Simulation summary

Formula & Space group & Case & Functional & Remark & Result & measured \\
\hline
orthorhombic Pt₃Cd₃Ga₂ intermetallic & Pmm2, no. 25 & - & DFT-PBE & - & ρ 11.89 g/cm^3; ⟨d_NN⟩ 2.625 Å; unit cell dimension a 4.186 Å; length of lattice vector b 7.281 Å; unit-cell parameter c 4.864 Å; mean bond length between the Cd site and its 12 nearest neighbours 3.041 Å & - \\
LiAg3 & P63/mmc & +1% biaxial strain in the (0001) plane & DFT-PBE & - & cell volume per atom 17 Å³ per atom & - \\
L12 ZrIr₃ & - & - & DFT (LDA) & - & calculated band gap E_g 0.0 eV & - \\
cubic zirconium tin carbide (ZrSn₃C₄) & P4̄3m, no. 215 & uniaxial [001] strain of +1.5% & DFT-PBEsol & - & energy difference ΔE with respect to the unstrained lattice 1.302 meV per atom; applied uniaxial stress (σ > 0 for tension) 1.776 GPa & - \\
tetragonal Al₂Cu intermetallic & I4/mmm, no. 139 & uniaxial [100] strain of -2% & PET-MAD-S 1.6 (machine-learned potential) & - & energy difference ΔE with respect to the unstrained lattice 2.366 meV per atom; applied uniaxial stress (σ > 0 for tension) -2.772 GPa & - \\
trigonal Nb₂S₂SeTe & P3m1, no. 156 & - & MACE-MPA-0 (machine-learned potential) & doubtful: it includes the strain energy of another functional's geometry & E_f -0.8 eV/atom & - \\
monoclinic hafnium niobium nitride (HfNb₅N₆) & C2/m, no. 12 & - & DFT-PBE & - & DOS within ~0.4 eV of E_F 0.371 states/eV per atom & - \\
rocksalt RbCl & Fm3̄m, no. 225 & - & DFT-PBE & - & ρ 2.675 g/cm^3; ⟨d_NN⟩ 3.348 Å; unit cell dimension a 6.696 Å; mean bond length between the Rb site and its 6 nearest neighbours 3.348 Å & density = 2.86 g/cm³, a = 6.581 Å (298 K) \\
monoclinic SnCO₄ & C2, no. 5 & - & DFT-PBE & - & mean bond length between the Sn site and its 4 nearest neighbours 1.989 Å & - \\
tetragonal Ti₂Ta₂NbCo₅ intermetallic & P4/mmm, no. 123 & (110)-plane biaxial strain: +3% & vdW-DF & doubtful & energy difference ΔE with respect to the unstrained lattice 10.14 meV per atom & - \\
monoclinic HfSiO₄ & P2₁, no. 4 & (001)-plane biaxial strain: -3% & DFT-PBEsol & doubtful & hole eff. mass (directional harmonic avg.) 3.953 m_0 & - \\
trigonal Sn₂GeTe₃ & P3̄m1, no. 164 & - & DFT-PBE & - & unit cell dimension a 4.423 Å; unit-cell parameter c 10.91 Å; ρ 6.222 g/cm^3; ⟨d_NN⟩ 3.111 Å; shortest bond length from Te to its first coordination sphere 3.039 Å; maximum first-shell bond length around tellurium 3.188 Å & - \\
orthorhombic Ru₃Co₂NiAl₆ intermetallic & Cmmm, no. 65 & - & PET-OMat-S (machine-learned potential) & - & cell volume per atom 13 Å³ per atom & - \\
rhombohedral yttrium gallium oxide (Y₃GaO₆) & R3, no. 146 & - & MACE-MPA-0+D3(BJ) (machine-learned potential) & without LO-TO splitting & highest phonon wavenumber at q = 0 (without LO–TO splitting) 597 cm^-1 & - \\
hexagonal Lu & P6₃/mmc, no. 194 & P = 2 GPa & DFT-PBEsol & - & ΔV/V_0 -3.599 % & - \\
monoclinic SnSi₅C₆ & Pm, no. 6 & (001)-plane biaxial strain: +0.75% & GFN1-xTB (tight binding) & - & cell volume per atom 12 Å³ per atom & - \\
monoclinic ordered Zr₀.₅Hf₀.₅O₂ & P2₁/m, no. 11 & P = 6 GPa & DFT-r2SCAN & - & cell volume per atom 11 Å³ per atom & - \\
epsilon-InSe & P-6m2 & - & PBE+D3(BJ) & - & calculated band gap E_g 0.3 eV & band gap = 1.31 eV (4 K, near-band-edge photoluminescence peak) \\
B3P2N & Cmc21 & - & DFT-PBEsol & - & E_f -0.4 eV/atom & - \\
trigonal titanium oxide (TiO₂) & P3₂21, no. 154 & - & HSEsol & - & calculated band gap E_g 5.0 eV & TiO2 (I41/amd): optical gap = 3.2 eV (the edge, not the first allowed direct transition, at room temperature, by optical absorption) \\
lithium formate monohydrate (LiCH₃O₃) & - & - & PBE+D3(BJ) & - & unit cell dimension a 9.918 Å; length of lattice vector b 6.397 Å; unit-cell parameter c 4.825 Å; ρ 1.518 g/cm^3; ⟨d_NN⟩ 1.207 Å & a = 9.989, b = 6.504, c = 4.856 Å (X-ray diffraction, on the paper's own axes) \\
monoclinic WSSe & Pm, no. 6 & (001)-plane biaxial strain: -3.6% & r²SCAN+D3(BJ)-ATM & doubtful & average high-frequency dielectric constant 10.92; static refractive index n(0) averaged over directions 3.305 & - \\
monoclinic ordered Sn₀.₅Si₀.₅O₂ & P2₁, no. 4 & - & SevenNet-l3i5+D3(BJ) (machine-learned potential) & - & cell volume per atom 14 Å³ per atom & - \\
trigonal ordered Mg₀.₅Zn₀.₅O & P3m1, no. 156 & - & DFT-PBEsol & - & unit cell dimension a 3.230 Å; unit-cell parameter c 15.78 Å; ρ 4.252 g/cm^3; ⟨d_NN⟩ 1.973 Å; shortest bond length from Zn to its first coordination sphere 1.972 Å; maximum first-shell bond length around zinc 1.982 Å & - \\